DFT results

[GGA-PBEsol] orthorhombic ZrTaW2Si8 (zirconium tantalum tungsten silicide) [C222]: incompressibility = 183 GPa
[PET-OMat-S+D3(BJ) (machine-learned potential)] ScInN2 [C2]: incompressibility = 184 GPa
[MACE-MPA-0 (machine-learned potential)] RhCo2Ni2 [Immm]: incompressibility = 208 GPa
[MEAM (force field)] MnFe2Ni3 [P2/m]: incompressibility = 172 GPa
[Stillinger-Weber (force field)] Cd2Hg6SSeTe6 [Pm]: incompressibility = 45 GPa
[PET-OMat-S (machine-learned potential)] Lu2VAsO8 [I-4m2]: incompressibility = 137 GPa
[PET-OMAD-S (machine-learned potential)] monoclinic HfGeSiN4 [Cc]: incompressibility = 178 GPa
[PET-OMat-S (machine-learned potential)] monoclinic LiMg2Sn intermetallic [Cm]: incompressibility = 32 GPa
[PET-OMat-S (machine-learned potential)] Cd2ZnSeTe2 [Imm2]: incompressibility = 40 GPa
[PET-MAD-S 1.6 (machine-learned potential)] monoclinic PbSi3C2Ge2 [Pm] (remark: doubtful: it relaxed to a cell whose proportions differ from the given one's by over 8%): incompressibility = 90 GPa
[GGA-PBEsol] orthorhombic WMo2Si6 (tungsten molybdenum silicide) [C222]: incompressibility = 222 GPa
[PET-OMat-S (machine-learned potential)] orthorhombic MnFePdNi intermetallic [Ama2]: incompressibility = 150 GPa
[SevenNet-0 (machine-learned potential)] cubic Li2Zn3Te4 (lithium zinc telluride) [P-43m]: incompressibility = 32 GPa
[GFN1-xTB (tight binding)] orthorhombic Si5Ge4Sn [Imm2]: incompressibility = 76 GPa
[PET-OMAD-S (machine-learned potential)] Ga4As3P [P-43m]: incompressibility = 67 GPa
[SevenNet-l3i5 (machine-learned potential)] monoclinic MgHgZn4O6 (magnesium mercury zinc oxide) [Cm]: incompressibility = 115 GPa
[EAM (force field)] Al2WMo3 [P2/m]: incompressibility = 162 GPa
[GGA-PBEsol] rock-salt zinc oxide [Fm-3m]: incompressibility = 174 GPa; vs experimental value: bulk modulus = 202.5 GPa (powder, 300 K, high-pressure X-ray diffraction)
[PET-OMat-S (machine-learned potential)] orthorhombic HfZrTiN3 (hafnium zirconium titanium nitride) [Imm2]: incompressibility = 248 GPa
[GGA-PBE] tetragonal AlGa2As2Sb [I-4m2]: incompressibility = 58 GPa
[PET-MAD-S 1.6 (machine-learned potential)] SrCdF4 [R-3m]: incompressibility = 91 GPa
[r2SCAN meta-GGA] zinc-blende GaSb [F-43m]: incompressibility = 55 GPa; vs experimental value: bulk modulus = 56.4 GPa
[GGA-PBEsol] orthorhombic TiSiO4 (titanium orthosilicate) [Cmmm]: incompressibility = 257 GPa
[MACE-MPA-0 (machine-learned potential)] trigonal IrRh2Al3 intermetallic [P-3m1]: incompressibility = 220 GPa